First-principles data

[HSE03] VSe (space group P6_3/mmc, no. 194) (remark: not the ground state): calculated band gap = 0.00 eV
[PBEsol] B2 IrAl (space group Pm-3m, no. 221), at 4 GPa: calculated band gap = 0.00 eV
[PBEsol] spinel MgRh2O4 (space group Fd-3m): calculated band gap = 1.05 eV
[PBEsol] chalcopyrite CuGaS2 (space group I-42d): calculated band gap = 0.84 eV; vs experiment: band gap 2.53 eV (with an exciton binding energy of 29 meV added, extrapolated to 0 K, by photoluminescence, on a single crystal)